| Crystal | Space group | Case | lab value | Method | Remark | Result |
|---|---|---|---|---|---|---|
| monoclinic InSe | - | +3.6% (001) biaxial strain, out-of-plane dimension fixed | - | r2SCAN+rVV10 | - | strain energy 24.77 meV per atom; half-trace of the in-plane stress tensor (compression negative) 3.802 GPa |
| wurtzite GaSb | P63mc, #186 | - | GaSb (zinc blende, F-43m): highest zone-centre phonon = 225.6 cm⁻¹ (Raman scattering) | r2SCAN | without LO-TO splitting | ω_max(Γ) 226 cm-1 |
| Fe2Si3 | P-4c2, #116 | - | - | PBEsol | - | ΔHf -0.6 eV atom⁻¹ |
| MgO | - | (111) biaxial strain, ε = +1.5% | - | LDA | - | strain energy 5.084 meV per atom; half-trace of the in-plane stress tensor (compression negative) 5.922 GPa |
| ZnCl2 | - | nanosheet | - | r2SCAN+rVV10 | - | EA 2.8 eV |
| GaLiCs2Cl6 | P4/mmm, #123 | keeping the Cs2LiGaBr6 lattice | - | PBEsol | - | direction-averaged hole mass mh (harmonic mean) 1.900 mₑ |
| Co5IrTa2 | Amm2, #38 | - | - | PBEsol | - | ΔHf -0.3 eV atom⁻¹ |
| GaAlN2 | R3m | - | - | PBE0@PBE | - | calculated energy gap 4.4 eV |
| Rh3YC | Pm-3m, #221 | - | - | r2SCAN+D3(BJ) | - | lowest optical phonon frequency at Γ (imaginary shown as negative) 106.5 cm-1 |
| TiHf2S6 | P-3m1, #164 | - | - | optB88-vdW | - | conduction-band effective mass 0.83 mₑ |
| ScLa3O6 | R3, #146 | (0001) biaxial strain, ε = +1.6% | - | PBEsol | - | strain energy 6.099 meV per atom; half-trace of the in-plane stress tensor (compression negative) 3.752 GPa |
| Ti2NiCoO6 | R3, #146 | - | - | PBE | doubtful: it includes the strain energy of another functional's geometry | ΔHf -2.0 eV atom⁻¹ |
| L12-ordered PtFe3 | - | +2% axial strain in the [001] direction | unstrained PtFe3 (Pm-3m): volume = 12.97 Å³/atom (diffraction) | MEAM (force field) | - | volume per atom 13 Å³/atom |
| KCuTiN2 | P-4m2 | - | - | PBE | doubtful: it includes the strain energy of another functional's geometry | ΔHf -0.6 eV atom⁻¹ |
| CuCo2Ru | C2/m, #12 | +3.6% axial strain in the [010] direction | - | SevenNet-0 (machine-learned potential) | not the ground state | strain energy 5.284 meV per atom; uniaxial stress (+ tensile, − compressive) 3.787 GPa |
| P2Se5 | Fdd2 | - | - | BLYP | - | conduction-band effective mass 0.52 mₑ |